Computed values

Sc2SCl2 (No. 164) | r2SCAN+rVV10 | minimum plasma frequency over polarization directions: 0.35 eV | ratio of the two largest principal plasma energies (smaller/larger): 1 | planar-surface α_s: 44 % | light transmittance τ_v of a layer of thickness 10 nm under daylight illumination: 48 % | plasmonic quality factor −ε_1/ε_2 at 633 nm: 0.00 | 633 nm reflectivity: 49 %
Th4CN3 (No. 221) | r²SCAN | total magnetic moment per atom: 0.0 Bohr magnetons per atom
Sb2TeS2 (No. 160), (11-20) surface | r2SCAN+rVV10 | specific surface energy: 0.4 J/m^2
Na3Ca5Bi6 (No. 146) | PBEsol | E_f: -0.6 eV per atom
β-InSe (P63/mmc) | r2SCAN+rVV10 | shear modulus: 15 GPa | E: 38 GPa
VRhGe (No. 216), (210) surface | r2SCAN+rVV10 | electron work function: 4.4 eV
Mo3O7F2 (Amm2), wavelength: 555, thickness: 200 | r²SCAN | minimum plasma frequency over polarization directions: 2.06 eV | ratio of the two largest principal plasma energies (smaller/larger): 0.86 | spectral width of the transparent region above the lowest plasmon frequency: 0.95 eV | 555 nm reflectivity: 8 % | plasmonic quality factor −ε_1/ε_2 at 555 nm: 0.00 | L*: 41
Li3Hf3Ta2Co5Ge5 (C2) | r2SCAN+rVV10 | volume per atom: 14 Å³ per atom
HfSnO3 (No. 160) | HSE06 | ion-clamped dielectric constant: 4.92 | lowest optical phonon frequency at Γ: 135 cm-1 | highest Γ-point phonon frequency including LO–TO splitting: 668 cm-1
Ba2BiO4 (No. 139), (110) surface | r²SCAN | IP: 4.8 eV
Rb2MgSnTe4 (No. 121), temperature: 300 | Boltzmann equation in r2SCAN+rVV10 | average lattice thermal conductivity at room temperature from the Boltzmann transport equation with r2SCAN: 1.21 W m⁻¹ K⁻¹ | 300 K lattice thermal conductivity (LTC) in the lowest-κ direction from r2SCAN Boltzmann transport calculations: 0.91 W m⁻¹ K⁻¹ | max-to-min anisotropy ratio of the phonon thermal conductivity at room temperature from r²SCAN BTE calculations: 1.98 | average frequency-normalised phonon broadening at room temperature from r2SCAN including dispersion interactions: 1.8 % | proportion of κ_lat due to interband phonon tunnelling at room temperature (r2SCAN with vdW interactions): 5.00 %
PbZnTe2 (No. 160) | HSE06 | E_f: -0.5 eV per atom
PtVO4 (No. 12) | r2SCAN+U (remark: the magnetic order is undecided) | total magnetic moment per atom: 0.0 Bohr magnetons per atom
beryllium phosphorus nitride (No. 122) | HSE06 | calculated band gap E_g: 5.0 eV
PdAlO2 (No. 166) | r2SCAN, for the best-conducting or the mean polarisation | photon energy for an interband contribution of 1 to the imaginary permittivity (light polarized along the best-conducting direction or polarization-averaged): 0.55 eV
AgGeAsSe3 (No. 9) | r2SCAN with the gap of HSE06, with independent particles | max. principal RI (λ = 1550 nm): 3.59
Rb3In3BiSb2 (No. 129) | r2SCAN+rVV10 | E_f: -0.4 eV per atom
NaFeAlH6 (No. 131) | r2SCAN+rVV10 | calculated band gap E_g: 0.7 eV
WC-type vanadium(III) nitride, (21-30) surface | r²SCAN | specific surface energy: 3.6 J/m^2
PbTeO3 (P41), temperature: 300 | PBEsol | phonon contribution to the thermal conductivity along c at room temperature (Peierls–Boltzmann equation, GGA-PBEsol): 0.87 W m⁻¹ K⁻¹
W3N2 (No. 166) | vdW-DF-cx | volume per atom: 11 Å³ per atom
Pd5TlTe (No. 123) | r2SCAN+rVV10 | total magnetic moment per atom: 0.0 Bohr magnetons per atom
TlCdAsSe3 (No. 31) | r2SCAN+rVV10 | K_0: 21 GPa
ZrPtSn (No. 216) | r²SCAN | K_0: 146 GPa
YbYHf2Si8C3N11 (P1) | r²SCAN | total magnetic moment per atom: 0.0 Bohr magnetons per atom
Zr3GeO (No. 63) | r²SCAN | spectral bandwidth of optical hyperbolicity: 0.00 eV | C*_ab: 7 | L*: 77 | CIE a*: -4 | b* color value (+ yellow, − blue): 6 | minimum plasma frequency over polarization directions: 2.03 eV
HgIn2S2 (No. 164) | HSE06 | calculated smallest direct gap: 1.37 eV | mass per unit volume: 5.34 g/cc | energy above the lowest-energy combination of other phases: 59 meV atom⁻¹
ordered Mg0.25Cd0.25Zn0.5Se (No. 121), temperature: 300 | Boltzmann equation in the hybrid HSE06 | HSE06-BTE ⟨κ_l⟩ at room temperature: 7.94 W m⁻¹ K⁻¹ | HSE06-BTE phonon thermal conductivity at room temperature, minimised over all directions: 7.70 W m⁻¹ K⁻¹ | ratio of maximum to minimum directional lattice thermal conductivity at room temperature from the Boltzmann transport equation with HSE06: 1.05 | HSE06-BTE average phonon linewidth normalized by frequency at room temperature: 0.96 %
Mg2Pd (No. 180), (10-10) surface | r²SCAN | specific surface energy: 1.0 J/m^2
CdTiO3 (R3c) | r2SCANh | calculated band gap E_g: 4.0 eV [experimental value: CdTiO3 (Pnma): band gap 2.8 eV (powder, diffuse reflectance)]
LuHg2 (No. 191) | r²SCAN | K_0: 78 GPa
(PH4)Cl·3HF (R3), wavelength: 1064 | crystal optics for second-harmonic generation (r2SCAN+rVV10's bands, shifted to HSE06's gap) | birefringence at 1064 nm: 0.012